Simulation summary

When A15 Cr3Pt (space group Pm-3n) is calculated with r²SCAN-L, the cell volume per atom is 12.5 Å³ per atom. Experiment gives it a volume of 13.08 Å³/atom (diffraction).
When V3MoSi2 (space group Cmmm) is calculated with PET-OMAD-S (machine-learned potential), the bulk elastic modulus is 195 GPa.
When As4O2SeS3 (space group P1) is calculated with rVV10, the bulk elastic modulus is 20 GPa.
We ran r²SCAN on Cd3Se2Te (space group Imm2) and found that its lowest zone-centre optic mode frequency (negative when imaginary) is 37.88 cm^-1.
When Ti6InSi (space group P-6m2) is calculated with HSE06, the lowest zone-centre optic mode frequency (negative when imaginary) is 141.1 cm^-1.
When BaPtSn2Si (space group I4mm) is calculated with LDA+U, the cell volume per atom is 23.3 Å³ per atom.
We ran HSE12 on ScInAlN3 (space group P3m1) (ε_[1-100] = -1.5%, uniaxial) and found that its computed bandgap energy is 3.20 eV.
We ran r²SCAN on TaRh2Al (space group P4/mmm) (constrained to the WRh2Al lattice) and found that its density of states within about 0.2 eV of the Fermi energy is 0.437 states/eV per atom and its average band velocity magnitude at EF is 6.728 10⁵ m/s.
When In3Al2P4Sb (space group R3m) (+4.5% biaxial strain in the (0001) plane) is calculated with PBEsol, the cell volume per atom is 26.5 Å³ per atom.
When TiSe2Cl2 (space group P-1) (constrained to the ZrSe2Cl2 lattice) is calculated with r²SCAN+D3(BJ), the lowest zone-centre optic mode frequency (negative when imaginary) is 59.15 cm^-1.
When Al2BPAs2 (space group P3m1) (+0.5% biaxial strain in the (0001) plane) is calculated with LDA, the cell volume per atom is 18.8 Å³ per atom.
We ran r²SCAN+D3(BJ) on tin monoarsenide (space group C2/m) and found that its cell volume per atom is 27.9 Å³ per atom.
When Sr2MnO3 (space group Immm) is calculated with r²SCAN, the cell volume per atom is 14.7 Å³ per atom.
When ordered Sc2Si1.5Ge0.5O7 (space group Pm) is calculated with MACE-MPA-0 (machine-learned potential), the lowest zone-centre optic mode frequency (negative when imaginary) is 107.1 cm^-1.
When LiCd2GaTe4 (space group I-42m) is calculated with optB88-vdW, the hole eff. mass (directional harmonic avg.) is 0.261 mₑ.
When HgBr3 (space group C2) is calculated with PBEsol (remark: doubtful), the cell parameter along the b axis is 6.260 angstrom, the lattice parameter c is 9.016 angstrom and the lattice parameter β (conventional cell) is 122.9 °.
When Al2NP (space group P3m1) is calculated with LDA, the elastic constant C44 is 45.15 GPa, the VRH Poisson's ratio is 0.301, the empirical Vickers hardness estimate is 8.439 GPa, the longitudinal wave velocity of the polycrystalline aggregate is 8.383 km/s, the transverse acoustic velocity vT in polycrystalline form is 4.471 km/s and the θD from the mean sound velocity is 607.2 K.
We ran HSE06 on Ir2CuAl6 (space group P-3m1) and found that its cell volume per atom is 16.6 Å³ per atom.
When MgLaNi2Bi2 (space group P-3m1) is calculated with PBEsol, the enthalpy of formation is -0.40 eV per atom.
We ran optB86b-vdW on LaC8 (space group P6/mmm) and found that its cell volume per atom is 11.3 Å³ per atom.
We ran PET-OMat-S (machine-learned potential) on Sc2ZrGaC (space group P4/mmm) and found that its Voigt–Reuss–Hill shear modulus is 87.82 GPa, its Young's modulus (Voigt–Reuss–Hill average) is 208.5 GPa, its elastic constant C11 is 241.6 GPa, its elastic constant C12 is 37.49 GPa, its elastic constant C13 is 39.94 GPa and its elastic constant C33 is 284.9 GPa.
When aluminium monoxycarbide (space group P-4m2) (biaxially strained by -2% in the (001) plane) is calculated with r²SCAN (remark: without LO-TO splitting), the highest phonon wavenumber at q = 0 (without LO–TO splitting) is 835 cm^-1.
We ran r²SCAN on Sc4Pd3PtZn2 (space group Cm) and found that its density of states within about 0.4 eV of the Fermi energy is 0.629 states/eV per atom, its largest normal-mode wavenumber at the simulation cell's Brillouin-zone center is 262.5 cm^-1 and its excess enthalpy over a mechanical mixture of Immm Sc2Pd2Zn and Immm Sc2Pt2Zn is -4.518 meV/atom.
When Ta2Zr3 (space group Fmmm) (constrained to the Ta2Nb3 lattice) is calculated with HSE06, the density of states within about 0.2 eV of the Fermi energy is 1.172 states/eV per atom.
When K2InBr5 (space group C2) is calculated with HSE06, the computed direct gap Eg,dir is 4.057 eV.
When ordered In0.5Ga0.5As0.25Sb0.75 (space group Pmm2) is calculated with PET-OMat-S (machine-learned potential), the Voigt–Reuss–Hill shear modulus is 22.51 GPa, the Young's modulus (Voigt–Reuss–Hill average) is 57.23 GPa, the VRH Poisson's ratio is 0.271, the empirical Vickers hardness estimate is 3.399 GPa, the longitudinal wave velocity of the polycrystalline aggregate is 3.667 km/s and the transverse acoustic velocity vT in polycrystalline form is 2.055 km/s.
We ran PBEsol on Ta4Au (space group Fmmm) and found that its density of states within about 0.2 eV of the Fermi energy is 0.953 states/eV per atom, its Voigt–Reuss–Hill shear modulus is 52.25 GPa, its Young's modulus (Voigt–Reuss–Hill average) is 144.6 GPa, its VRH Poisson's ratio is 0.384, its longitudinal wave velocity of the polycrystalline aggregate is 3.978 km/s and its transverse acoustic velocity vT in polycrystalline form is 1.726 km/s.
When SrAgLiGe2 (space group I-4m2) is calculated with optPBE-vdW, the cell volume per atom is 21.8 Å³ per atom.
We ran SevenNet-0 (machine-learned potential) on Ba3GeSn2O9 (space group P-3m1) and found that its Voigt–Reuss–Hill shear modulus is 86.25 GPa, its Young's modulus (Voigt–Reuss–Hill average) is 213.4 GPa, its elastic constant C11 is 256.6 GPa, its elastic constant C12 is 79.62 GPa, its elastic constant C13 is 70.17 GPa and its elastic constant C33 is 264.2 GPa.
When V2MoZn (space group Immm) is calculated with HSE06, the computed bandgap energy is 0.00 eV.
We ran r²SCAN on titanium orthosilicate (space group I-4) and found that its cell volume per atom is 20.5 Å³ per atom.
When Sr2SH2 (space group I4/mmm) is calculated with MS2, the effective mass of electrons is 0.50 mₑ.